{"formula": "TiCr2S4", "sg": "C2/m", "xc": "DFT (r2SCAN)", "volume [Å³/atom]": 17.5}
{"formula": "rock-salt ZrN", "sg": "Fm-3m", "xc": "DFT (r2SCAN)", "volume [Å³/atom]": 12.1, "experimental value": "volume = 11.99 Å³/atom (diffraction)"}
{"formula": "Mn3Se2S4", "sg": "Pbca", "xc": "DFT (r2SCAN)", "volume [Å³/atom]": 19.7}
{"formula": "bilayer ruthenate Ru2Ca3O7", "xc": "DFT (r2SCAN)", "volume [Å³/atom]": 12.1}
{"formula": "Ni2MgO3", "sg": "I4/mmm", "xc": "DFT (r2SCAN)", "volume [Å³/atom]": 9.1}
{"formula": "Cu2MnGeTe4", "sg": "I-42m", "xc": "DFT (r2SCAN)", "volume [Å³/atom]": 27.9}
{"formula": "Bi3AcS6", "sg": "P21/m", "xc": "r2SCAN+rVV10", "volume [Å³/atom]": 26.6}
{"formula": "cubic VSrO3", "sg": "Pm-3m", "xc": "DFT (r2SCAN)", "volume [Å³/atom]": 11.3, "experimental value": "volume = 11.35 Å³/atom (diffraction)"}